When WTa7C6Si2 (Cm) (uniaxial strain ε = +1.6% along [001]) is calculated with PBEsol, the theoretical band gap is 0.00 eV.
When Ga2InAs3 (Cm) is calculated with r²SCAN, the theoretical band gap is 0.27 eV.
When InGaP2 (Pmn21) (-1% uniaxial strain along [100]) is calculated with HSE06@PBE, the theoretical band gap is 1.81 eV. As measured, unstrained InGaP2 (alloy, F-43m) has a band gap of 1.9 eV (295 K).
We ran PBEsol on an atomically thin sheet of AlGaIn2Se6 (strained +6% along both in-plane axes) and found that its theoretical band gap is 1.10 eV.
When Sn5Si3 (P-43m) (on the lattice of Sn5Ge3) is calculated with HSE06, the theoretical band gap is 0.24 eV.
We ran PBEsol+U on CoCaSi2O6 pyroxene (spin-paired calculation) (remark: doubtful) and found that its theoretical band gap is 0.00 eV.
When rock-salt NaCl (at the lattice parameters of AgCl) is calculated with r²SCAN, the theoretical band gap is 6.15 eV. Experiment gives unstrained NaCl (Fm-3m) a band gap of 8.6 eV (298 K).
We ran HSE06@PBE on zinc-blende ZnS and found that its theoretical band gap is 3.39 eV. Experimentally, it has a band gap of 3.6 eV (sphalerite, at Γ).